Simulation summary

crystal; symmetry; theory; remark; result; experiment
NaAlTe2; P-3m1; r2SCAN; -; heat of formation -0.76 eV per atom; -
Ta3Al; Cmcm; EAM (force field); doubtful: it relaxed to a cell whose proportions differ from the given one's by over 8%; V/N 18.3 Å3/atom; -
ordered CdSe0.125Te0.875; P-42m; r2SCAN; -; V/N 34.4 Å3/atom; -
Pb2SeS; C2/m; r2SCANh+SOC; -; calculated band gap 0.45 eV; PbS0.5Se0.5 (alloy, Fm-3m): band gap 0.33 eV (300 K)